First-principles data

hexagonal La2Ni2GaAs [P-6m2]
functional: HSEsol
volume per atom: 20.4 Å³ per atom

tetragonal Au5InP [P4/mmm]
functional: PET-OMat-S (machine-learned potential)
volume per atom: 18.9 Å³ per atom

orthorhombic Cs2KNaOAt2 [Immm]
functional: r2SCAN+rVV10
volume per atom: 38.5 Å³ per atom

MnP-type PtGe [Pnma]
functional: DFT-HSE06
volume per atom: 16.3 Å³ per atom
lab value: volume = 16.14 Å³/atom (diffraction)

tetragonal Pd2CuSn [I4/mmm], (010) biaxial strain, ε = -1.5%
functional: r2SCAN+SOC
volume per atom: 15.3 Å³ per atom

trigonal Li2AgAl3Te6 [P31m]
functional: LAK
volume per atom: 27.9 Å³ per atom

Sn7S5Se2 [R-3m]
functional: DFT (LDA)
volume per atom: 23.8 Å³ per atom

AlIn3Te4 [Pm-3m]
functional: DFT-HSE06
volume per atom: 28.8 Å³ per atom